DFT results

formula & space group & case & theory & remark & result & experiment \\
\hline
IrRhCu6 & P-6m2 & neutral Ir-on-Cu antisite (site 1 of 2), 24-atom cell & DFT (r2SCAN) & - & density of states within about 0.4 eV of the Fermi level 0.818 states/eV per atom & - \\
ordered Hf$_{0.75}$Zr$_{0.25}$N & Pm-3m, No. 221 & - & MS2 & - & density of states within about 0.4 eV of the Fermi level 0.299 states/eV per atom; energy of mixing from ZrN and HfN in the Fm-3m structure 4.090 meV/atom & - \\
antifluorite Mg$_{2}$Pb & - & point defect In$_{\mathrm{Mg}}$, 1 out of 16 & r2SCAN+SOC & - & density of states within about 0.4 eV of the Fermi level 0.162 states/eV per atom & - \\
ordered Mg$_{0.5}$Zn$_{0.5}$ & P6$_{3}$/mmc, No. 194 & point defect Al$_{\mathrm{Zn}}$, 16.7% Al-doped & DFT (PBE) & - & density of states within about 0.4 eV of the Fermi level 0.353 states/eV per atom & - \\
SnGe2 & P3m1 & neutral Sn vacancy (site 1 of 2), 24-atom cell & DFT (PBEsol) & - & density of states within about 0.4 eV of the Fermi level 0.296 states/eV per atom & - \\
intermetallic LiPt$_{7}$ & Fm-3m, No. 225 & point defect Ni$_{\mathrm{Pt}}$ (next to 2 Li and 10 Pt), 1 out of 28 & DFT (PBE) & - & density of states within about 0.4 eV of the Fermi level 1.048 states/eV per atom & - \\
yttrium thorium nitride YThN$_{2}$ & P4/mmm, No. 123 & - & DFT (r2SCAN) & - & density of states within about 0.4 eV of the Fermi level 0.259 states/eV per atom; highest zone-centre vibration of the computed cell 368.5 cm⁻¹; energy of mixing from ThN and YN in the Fm-3m structure 24.85 meV/atom & - \\
RbBi2 & Fd-3m & Cd substituting for Bi, 25% Cd & DFT (PBE) & doubtful & density of states within about 0.4 eV of the Fermi level 0.514 states/eV per atom & - \\
Cr2VO4 & Fd-3m & - & TPSS & - & density of states within about 0.4 eV of the Fermi level 0.446 states/eV per atom; spin polarisation near the Fermi level 44.80 %; largest spin moment on one atom 3.004 μB & - \\
Al3B5As8 & Cm & - & r2SCAN+rVV10 & - & density of states within about 0.4 eV of the Fermi level 0.067 states/eV per atom & - \\
hafnium zirconium titanium nitride HfZrTiN$_{3}$ & P3m1, No. 156 & - & DFT (PBE) & - & density of states within about 0.4 eV of the Fermi level 0.342 states/eV per atom & - \\
cesium manganese phosphide CsMn$_{2}$P$_{2}$ & I4/mmm, No. 139 & point defect V$_{\mathrm{P}}^{0}$, 25-site supercell & vdW-DF & - & density of states within about 0.4 eV of the Fermi level 0.660 states/eV per atom; spin polarisation near the Fermi level -52.92 %; net spin moment of the cell 19.86 μB; largest spin moment on one atom 2.588 μB & - \\
tantalum molybdenum sulfide TaMoS$_{4}$ & P-6m2, No. 187 & point defect V$_{\mathrm{Ta}}^{0}$, 24-site supercell & optB88-vdW & - & density of states within about 0.4 eV of the Fermi level 0.286 states/eV per atom & - \\
titanium molybdenum sulfide TiMoS$_{4}$ & P-6m2, No. 187 & point defect P$_{\mathrm{S}}$ (next to 3 Mo), 1 out of 16 & TPSS & - & density of states within about 0.4 eV of the Fermi level 0.371 states/eV per atom & - \\
C$_{6}$Si$_{5}$Ta & P3m1, No. 156 & point defect P$_{\mathrm{C}}$ (site 1 of 6), 16.7% P-doped & MS2 & doubtful: the average over energy may be far from the value at the Fermi level itself, and can even change the other way & density of states within about 0.4 eV of the Fermi level 0.156 states/eV per atom & - \\
GePd$_{3}$Pt$_{3}$Si$_{2}$ & P-6, No. 174 & - & MS2 & - & density of states within about 0.4 eV of the Fermi level 0.186 states/eV per atom & - \\
C$_{2}$Mo$_{2}$P$_{3}$W$_{3}$ & P3m1, No. 156 & point defect Ta$_{\mathrm{Mo}}$ (site 2 of 2), 25% Ta-doped & DFT (PBEsol) & - & density of states within about 0.4 eV of the Fermi level 0.342 states/eV per atom & - \\
ZrTiSi2 & Pmn21 & Hf substituting for Zr, 25% Hf & DFT (PBEsol) & - & density of states within about 0.4 eV of the Fermi level 0.361 states/eV per atom & - \\
ordered Zr$_{0.25}$Ti$_{0.75}$ & Imm2, No. 44 & - & DFT (PBE) & - & density of states within about 0.4 eV of the Fermi level 1.320 states/eV per atom; Drude plasma energy (mean over directions) 3.498 eV; resistivity times mean free path, ρλ (mean over directions) 12.70 10⁻¹⁶ Ω m²; energy of mixing from Zr and Ti in the P63/mmc structure 51.57 meV/atom & - \\
CHfN$_{5}$Zr$_{5}$ & Cm, No. 8 & - & WC & - & density of states within about 0.4 eV of the Fermi level 0.292 states/eV per atom & - \\
niobium tungsten molybdenum sulfide NbW$_{2}$MoS$_{8}$ & P-6m2, No. 187 & point defect V$_{\mathrm{S}}^{0}$ (site 3 of 4), 36-site supercell & PBE+D3(BJ) & - & density of states within about 0.4 eV of the Fermi level 0.208 states/eV per atom & - \\
intermetallic RuCu$_{2}$Al$_{6}$ & Cmmm, No. 65 & point defect Pb$_{\mathrm{Al}}$ (next to 2 Cu and 2 Ru), 8.33% Pb-doped & vdW-DF-cx & - & density of states within about 0.4 eV of the Fermi level 0.448 states/eV per atom & - \\
intermetallic TiCo & P4/mmm, No. 123 & - & DFT (PBE) & - & density of states within about 0.4 eV of the Fermi level 0.945 states/eV per atom; spin polarisation near the Fermi level 28.50 %; shear modulus (Hill average) 68.90 GPa; Young's modulus (Hill average) 181.6 GPa; largest spin moment on one atom 0.916 μB; Poisson's ratio (Hill average) 0.318 & TiCo (Pm-3m): shear modulus 54 GPa, Young's modulus 143 GPa \\
PbSSeSn & P3m1, No. 156 & point defect P$_{\mathrm{Se}}$, 1 out of 9 & DFT (LDA) & - & density of states within about 0.4 eV of the Fermi level 0.131 states/eV per atom & - \\
rutile-type CrO$_{2}$ & - & point defect Ga$_{\mathrm{Cr}}$, 1 out of 8 & DFT (PBEsol) & - & density of states within about 0.4 eV of the Fermi level 0.368 states/eV per atom; spin polarisation near the Fermi level 97.92 %; net spin moment of the cell 13 μB; largest spin moment on one atom 2.021 μB & - \\
Cu2NF & P-4m2 & O substituting for F, 12.5% O & DFT (PBEsol) & - & density of states within about 0.4 eV of the Fermi level 0.371 states/eV per atom & - \\
intermetallic Ag$_{3}$Sn & R-3m, No. 166 & - & MS2 & - & density of states within about 0.4 eV of the Fermi level 0.315 states/eV per atom & - \\
PtNiSi2 & P4mm & neutral Pt vacancy, 32-atom cell & WC & - & density of states within about 0.4 eV of the Fermi level 0.280 states/eV per atom & - \\
WMo3N4 & P-3m1 & neutral N vacancy (next to 3 Mo and 3 W), 32-atom cell & DFT (PBEsol) & - & density of states within about 0.4 eV of the Fermi level 0.409 states/eV per atom & - \\
A15 SnZr$_{3}$ & - & point defect Sn$_{\mathrm{Zr}}^{0}$, 32-site supercell & DFT (PBEsol) & - & density of states within about 0.4 eV of the Fermi level 1.150 states/eV per atom & - \\
LaAu & Cmcm & under -0.5% of biaxial strain in the (001) plane & DFT (r2SCAN) & - & density of states within about 0.4 eV of the Fermi level 0.727 states/eV per atom & - \\
intermetallic Ta$_{3}$WMo$_{2}$ & Amm2, No. 38 & - & DFT (r2SCAN) & - & density of states within about 0.4 eV of the Fermi level 0.683 states/eV per atom & - \\